First-principles data

Al3AsIn3P3Sb2 in P31m | r2SCAN | ΔE_f: -0.34 eV atom⁻¹
Sr2HfSnO6 in C2/m, Al substituting for Sn, 1 in 4 | SevenNet-l3i5 (machine-learned potential) | substitution energy: -1.79 eV
Hf2N6Nb3Ti in P3m1 | PET-MAD-S 1.6 (machine-learned potential) | Voigt–Reuss–Hill shear modulus: 186.7 GPa | isotropic Young's modulus in the Voigt–Reuss–Hill (VRH) scheme: 448.4 GPa | stiffness matrix element C11: 513.0 GPa | stiffness matrix element C12: 151.2 GPa | stiffness matrix element C13: 83.01 GPa | stiffness matrix element C33: 588.6 GPa
RuCo3Si8 in Cmmm | MACE-MPA-0 (machine-learned potential) | ΔE_f: -0.42 eV atom⁻¹
NbW2Mo2 in Fmm2 | PET-OMat-S (machine-learned potential) | lowest zone-centre optic mode frequency (negative when imaginary): 74.53 cm⁻¹
tetragonal Fe2B in I4/mcm, (101) surface, 4.8 Å film | LDA | N(E) within ~0.2 eV of E_F: 0.835 states/eV per atom | spin polarization near the Fermi level: -41.52 % | largest local magnetic moment (spin contribution): 2.608 μB
Na3PS4 in I-43m, (001) surface, 13.8 Å film | PBEsol | computed smallest valence-to-conduction band gap at the same k-point: 2.345 eV; vs expt.: bulk Na3PS4 (P-421c): band gap = 4.05 eV (powder, UV-vis diffuse reflectance)
FeV in Pm-3m, (110) slab, 6.0 Å film | LDA | N(E) within ~0.2 eV of E_F: 1.058 states/eV per atom | largest local magnetic moment (spin contribution): 0.043 μB
CdMg2O6Zn3 in Cm, neutral O vacancy (site 6 of 6), 24-atom cell, from the pure elements | PBE+D3(BJ) (remark: doubtful: it includes the strain energy of another functional's geometry) | ΔE_f: 4.49 eV
AsCo2Ga in P21, (100) slab, 9.3 Å film | r2SCAN | electron work function: 4.48 eV
Zr3CN2 in P-3m1, (10-10) surface, 11.3 Å film | optB88-vdW | electron work function: 3.81 eV
rock-salt BaO, (001) slab, 5.5 Å film | SCAN (remark: doubtful: it includes the strain energy of another functional's geometry) | γ_surf: 0.34 J m⁻²
ordered W0.5Mo0.5S1.25Se0.75 in P3m1, Se-site Sb (site 2 of 3), 16.7% Sb | PBE+D3(BJ) | computed electronic gap between occupied and empty levels: 0.000 eV
ordered BiSbSe0.5Te2.5 in Pm, two-dimensional (2D) nanosheet, 1 layer | PBE+D3(BJ) | average nearest-neighbor distance ⟨d_NN⟩: 2.960 Å | thickness between the outermost atoms: 7.572 Å | lattice parameter along the a axis: 4.260 Å | cell parameter along the b axis: 7.372 Å
CdHgTe2 in R3m, (11-20) surface, 6.9 Å film | PET-OMat-S+D3(BJ) (machine-learned potential) | γ_surf: 0.33 J m⁻²
ordered Cd0.5Zn0.5Se0.5Te0.5 in R3m, (11-20) slab, 6.5 Å film | PBEsol | γ_surf: 0.35 J m⁻²
ordered TiSe0.5S0.5 in Pmm2, under +1.2% of biaxial strain in the (010) plane ({11-20} on the underlying hexagonal axes) | PBE | N(E) within ~0.4 eV of E_F: 0.343 states/eV per atom
HfN3Zr2 in P-3m1, (10-10) slab, 8.3 Å film | PBE | N(E) within ~0.2 eV of E_F: 0.470 states/eV per atom
wurtzite GaP in P63mc, (10-10) slab, 6.6 Å film | PBEsol | average nearest-neighbor distance ⟨d_NN⟩: 2.296 Å | distance between the top and bottom atomic planes of the slab: 4.886 Å | smallest interatomic separation: 2.257 Å
ordered CdS0.5Se0.5 in Pmn21, (100) slab, 8.4 Å film | Stillinger-Weber (force field) | γ_surf: 0.84 J m⁻²
ISbSe in Pnma | PBE+D3 | ΔE_f: -0.46 eV atom⁻¹; vs expt.: formation enthalpy = -22.3 kcal/mol, or -0.322 eV/atom (vapour pressure measurement)
BaPbS2 in R-3m, (11-20) slab, 6.5 Å film | PBE | computed smallest valence-to-conduction band gap at the same k-point: 0.568 eV
Al3Ni in C2/m | PBEsol | N(E) within ~0.2 eV of E_F: 0.467 states/eV per atom | Fermi-surface average of v_F: 6.558 10⁵ m/s
Co3S4 in I41/amd, Co-site Zn (4-fold site), 1 in 12 | PBE | lattice parameter along the a axis: 6.634 Å | unit-cell parameter c: 9.375 Å | average distance from the dopant site to its 4 nearest neighbors: 2.307 Å | relative change in volume per atom: 3.014 %